| crystal | space group | system | theory | remark | result | lab value |
|---|---|---|---|---|---|---|
| Pb2Se9SnSr6 | Cm | - | r²SCAN+rVV10 | - | volumetric mass density 5.47 g/cc; signed distance to the hull of all other phases (positive above) 18 meV/atom; cohesive energy Ec 4.31 eV per atom | - |
| thallous arsenate (Tl3AsO4) | Imm2 | - | hybrid DFT (HSE06) | - | E_form -1.03 eV per atom | - |
| alpha-alane (aluminum trihydride) | - | - | hybrid DFT (HSE06) | - | computed minimum direct energy gap 3.59 eV | optical gap 3.72 eV (powder, UV-vis diffuse reflectance absorption edge) |
| Na2SiO3 | Cmc21 | temperature: 300 | Boltzmann equation in PET-MAD (on a structure that the potential relaxed and DFT didn't) | - | MLIP-BTE mean free path Λ50 at 50% thermal conductivity accumulation at 300 K 17.8 nm | - |
| monoclinic LiVO3 | C2/c | - | r²SCAN, of the electrons alone, at long wavelengths | - | refractive index 1.912; double refraction 0.192 | - |
| CsAlS2 | C2/c | - | DFT (r2SCAN) | - | total magnetic moment per atom 0.00 μ_B/atom | - |
| BiS2SbTe | R3m | - | r²SCAN+rVV10 | - | minimum optical phonon frequency at q = 0 40 cm⁻¹; highest zone-centre vibrational frequency including the LO shift 249 cm⁻¹; average frequency of the IR-active modes 95 cm⁻¹ | - |
| BiCsF6Tl2 | Pmmm | - | hybrid DFT (HSE06) | without LO-TO splitting | highest Γ-point phonon frequency 372 cm⁻¹ | - |